DFT (r2SCAN) predicts that phi-AgIn2 in I4/mcm (at 1 GPa) has a volume of 22 Å³ per atom. Measurements on AgIn2 (I4/mcm) at ambient pressure find a volume of 22.17 Å³/atom (diffraction). HSE06+BSE predicts that alpha-Si3N4 in P31c (+3% biaxial strain in the (11-20) plane) has a refractive index at 589 nm with excitons of 2.120. As measured, unstrained Si3N4 (α, P31c) has a refractive index of 2.1 (single crystal). LDA+U predicts that C2 Cu1 N2 Se2 in P-1 has a net moment of 0.1 μB per atom. rMGGAC gives Mg3 O4 Zn1 in R-3m (remark: doubtful: the run may have ended in a false, metastable or unconverged electronic or spin state) a calculated band gap of 4.2 eV. SevenNet-0 (machine-learned potential) predicts that Ba2La2O2Se2S in C2/m has a bulk modulus of 35 GPa. DFT-PBEsol predicts that P1 Sb1 Si1 Zn1 in Cc (ε_biax = -0.75% in the (001) plane) (remark: doubtful) has a static permittivity of 16. hybrid DFT (HSE06) predicts that Mo1 Ni1 in P4/nmm has a calculated band gap of 0.0 eV. DFT-PBEsol gives Sn2SiGe5 in Cm a volume of 25 Å³ per atom. DFT-PBEsol gives SrRu2O6 in P-31m a volume of 13 Å³ per atom. LDA+U predicts that Br6 V1 Zr1 in P-31m (P = 1.5 GPa) has a largest spin moment on one atom of 2.511 μB. r²SCAN+D4 predicts that Al2Cl2I3Br in P1 (remark: doubtful: it includes the strain energy of another functional's geometry) has an energy of formation of -1.3 eV per atom. DD-r²SCANH gives Pb4MgS3Se2 in I4mm a calculated smallest direct gap of 1.366 eV. AM05 predicts that Hg1 Mg3 O4 in P-6m2 (remark: without LO-TO splitting) has a top optical phonon of 571 cm⁻¹. SOGGA predicts that calcium pyroantimonate (Ca2Sb2O7) in C2/m has an energy of formation of -2.0 eV per atom. r²SCAN+SOC gives RbNaPtF6 in P312 an energy of formation of -2.3 eV per atom. SevenNet-0 (machine-learned potential) gives sodium hydrosulfide (NaHS) in I4/m ((001) in-plane biaxial strain of +2.4%, no out-of-plane cell relaxation) an energy relative to the unstrained cell of 2.386 meV/atom and a mean in-plane stress, positive in tension of 0.814 GPa. DFT-PBEsol gives Al5 As1 P4 in R3m an energy of formation of -0.5 eV per atom. DFT (r2SCAN) predicts that Mg2Hg4Se5Te in P3m1 has a volume of 30 Å³ per atom. DFT (LDA) predicts that Ag1 Na1 S4 Sn1 Zn1 in I-4 has a calculated band gap of 0.8 eV. DFT-PBEsol gives Al1 Ni1 Zn1 Zr1 in P-6m2 a resistivity at 300 K of 37 μΩ cm. hybrid DFT (HSE06) gives calcium ferrate(VI) (CaFeO4) in I4_1/a (remark: doubtful: two programs disagree under PBEsol) an energy of formation of -1.4 eV per atom. MS-PBEl gives S1 Se5 W2 Zr1 in P3m1 a density of states within about 0.2 eV of the Fermi level of 0.308 states/eV per atom. hybrid DFT (HSE06) predicts that BaCuGe3 in I4mm (remark: without LO-TO splitting) has a top optical phonon of 218 cm⁻¹. DFT-PBEsol gives La2AuSi3 in P-6m2 a resistivity at 300 K of 49 μΩ cm.